Calculated properties

cubic elpasolite Cs2KMnF6 / DFT-LDA / isotropic shear modulus: 21.6 GPa / polycrystalline Young's modulus E: 56.4 GPa / Poisson coefficient ν in the isotropic approximation: 0.309
chromium germanium carbide MAX phase (space group P63/mmc, No. 194) / r2SCAN+D3 / unit-cell parameter a: 2.997 Å / unit-cell edge length c: 11.898 Å; vs observed: a = 2.95, c = 12.08 Å (MAX phase)
Be4Si2O7(OH)2 (space group Cmc21) / SCAN / elastic stiffness coefficient c33: 233 GPa / elastic stiffness coefficient c44: 95.9 GPa / elastic stiffness coefficient c66: 66.6 GPa
chromium(II) orthosilicate (space group Fddd, No. 70) / HSE06+D3 (remark: D3 may have made this false) / calculated E_g^dir: 4.03 eV
potassium sulfate (space group Pnma, No. 62) / LAK / calculated E_g^dir: 6.28 eV
zincospiroffite (Zn2Te3O8) / PBE0 / optical dielectric constant: 3.70
CsSc(SeO3)2 (space group Pnma) / optB86b-vdW / unit-cell parameter a: 17.519 Å / cell parameter along the b axis: 5.656 Å / unit-cell edge length c: 6.867 Å; vs observed: a = 17.48, b = 5.604, c = 6.992 Å (298 K, diffraction, on the paper's own axes)
K3NaSn3Se8 (space group P4/nbm, No. 125), geometry optimized at the r²SCAN+rVV10 level / HISS / calculated band gap: 2.8 eV; vs observed: K3NaSn3Se8 (tetragonal): band gap = 2.2 eV
β-selenium tetrachloride / revPBE (remark: it relaxed far from the starting structure) / cell volume per atom: 51 Å³/atom; vs observed: volume = 27.18 Å³/atom (diffraction)
xenotime-type scandium phosphate / B3LYP (remark: the highest polar mode's) / zone-center transverse-optic mode frequency ω_TO: 1061 cm^-1
yttrium tritelluride (space group Cmcm, No. 63) / BEEF-vdW / cell volume per atom: 31 Å³/atom
spherocobaltite (cobalt carbonate) / optB86b-vdW / isotropic shear modulus: 56.9 GPa / polycrystalline Young's modulus E: 149 GPa / Poisson coefficient ν in the isotropic approximation: 0.309 / elastic stiffness coefficient c11: 248 GPa / elastic stiffness coefficient c12: 114 GPa / elastic stiffness coefficient c13: 82.6 GPa